## CaV2O4 (P-1)
r²SCAN+U results
density: 4.10 g/cm³
energy above competing phases: 31 meV/atom

## magnesium tungsten oxide (Mg2W3O8) (#198)
r2SCAN results
bulk modulus: 152 GPa

## Zn3Al2Si7Se4 (#115)
r2SCAN results
shear modulus: 43 GPa
Young's modulus: 108 GPa

## HgIn2Se4 (P-42m), temperature: 600, bands: hse06, carriers: holes, doping: 19
AMSET without the carriers' screening of phonons (r²SCAN's bands fitted to HSE06's, with spin-orbit coupling) results
Seebeck coefficient with 10¹⁹ holes per cm³ at 600 K by AMSET: 470 μV/K
peak power factor with holes at 600 K by AMSET: 10.6 μW/(cm K²)
peak power factor with holes at 600 K by AMSET along the best axis: 12.4 μW/(cm K²)
ratio of the best axis's peak power factor with holes at 600 K by AMSET to the worst axis's at that doping: 1.8
peak figure of merit with holes at 600 K for an assumed lattice: 0.44

## Cs3NiO2(O2) (#2)
r²SCAN+U results
remark: the magnetic order is undecided
largest atomic moment: 0.83 μB
magnetisation: 0.06 T
lead of parallel spins over the best other order: 0.0 meV per magnetic atom

## BaInSbF(101) (#129)
r²SCAN+rVV10 results
surface energy: 0.4 J/m²

## silver copper tantalum selenide (AgCu2TaSe4) (#111)
r²SCAN+rVV10 results
formation energy: -0.5 eV per atom

## trirutile Ta2VO6
r2SCAN results
volume: 12 Å³ per atom
experiment: volume 11.05 Å³/atom (diffraction)

## mercury antimonide (HgSb2) (#164), (0001)-oriented surface
r²SCAN+rVV10 results
work function: 4.2 eV

## sodium carbide (NaC4) (#166)
r²SCAN+rVV10 results
volume: 16 Å³ per atom

## MgBeMn2Al4Mo3O16(10-10) (#156)
r2SCAN results
remark: may be polar
surface energy: 1.7 J/m²

## lanthanum nickel silicide (LaNiSi) (#109)
r2SCAN results
formation energy: -0.7 eV per atom

## Rb4Hf4Ge3O16 (#81)
r²SCANh results
remark: without LO-TO splitting
highest zone-center phonon frequency: 869 cm⁻¹

## magnesium titanium tungsten nitride (Mg2Ti2WN5) (#194)
r2SCAN results
density: 6.85 g/cm³
energy above competing phases: 8 meV/atom
cohesive energy: 5.91 eV/atom
states at Fermi level: 0.16 per eV per atom

## cesium rubidium gold oxide (CsRb8AuO) (#63), wavelength: 633, thickness: 10
r2SCAN results
contrast of the reflectance between polarisations at 633 nm: 21 points
mean absorption of a small sphere in water from 400 to 700 nm: 19.4 μm² per μm³
mean absorption of a small sphere in water from 700 to 1350 nm: 49.9 μm² per μm³
mean ε2 of the transitions between bands from 800 to 2500 nm: 6.5

## sodium indium antimonide (NaInSb4) (#5)
r²SCAN+rVV10 results
formation energy: -0.2 eV per atom

## HfTa2Fe3Sb3 (Imm2), wavelength: 827, thickness: 10
r²SCAN, from the optical spectrum results
plasma energy of the free electrons: 2.31 eV

## Cu2SiTe3 (#58), temperature: 300
r2SCAN results
lattice thermal conductivity in its best direction at 300 K by the Boltzmann equation in r2SCAN: 2.06 W/(m K)
mean lattice thermal conductivity with one isotope of each element at 300 K by the Boltzmann equation in r2SCAN: 1.65 W/(m K)
share of the heat-carrying phonons' scattering that is by four-phonon collisions at 300 K by the Boltzmann equation in r2SCAN: 13.3 %
free path beyond which half of the heat is carried at 300 K by the Boltzmann equation in r2SCAN: 53.7 nm
lattice thermal conductivity along a at 300 K by the Boltzmann equation in r2SCAN: 1.37 W/(m K)
lattice thermal conductivity along b at 300 K by the Boltzmann equation in r2SCAN: 1.48 W/(m K)

## CaAg2(O2)Br2 (#12)
HSE06 results
calculated band gap: 2.6 eV

## GdZr2Ni2RuSb3 (#156), temperature: 300
r2SCAN results
share of the heat-carrying phonons' scattering that is by four-phonon collisions at 300 K by the Boltzmann equation in r2SCAN: 5.4 %
free path beyond which half of the heat is carried at 300 K by the Boltzmann equation in r2SCAN: 30.9 nm
rise in the lattice thermal conductivity in r2SCAN at 300 K with one isotope of each element: 2.4 %

## Tl5SrTiNbSe8(100) (#4)
r²SCAN+rVV10 results
ionization potential: 5.5 eV

## Mg-Zr-Os-Sn compound MgZrOsSn (#216), (311)-oriented surface
r2SCAN results
remark: may be polar
surface energy: 1.5 J/m²

## zinc titanium molybdenum oxide (ZnTiMoO6) (#113)
r²SCANh results
electronic permittivity: 5.83
lowest optical vibration at Γ: -96 cm⁻¹
highest vibration at Γ, with the longitudinal shift: 908 cm⁻¹

## Rb2Ba3Ta2W2O15 (#164), temperature: 300
Boltzmann equation in r²SCAN results
mean lattice thermal conductivity at 300 K by the Boltzmann equation in r2SCAN: 2.32 W/(m K)
lattice thermal conductivity in r2SCAN at 300 K in the worst direction: 0.92 W/(m K)
ratio of the lattice thermal conductivity in r2SCAN at 300 K in the best direction to that in the worst: 3.3
mean width of the phonons, as a share of their frequency, in r2SCAN at 300 K: 2.3 %
share of the lattice thermal conductivity that is tunnelling between modes at 300 K by the Boltzmann equation in r2SCAN: 16.52 %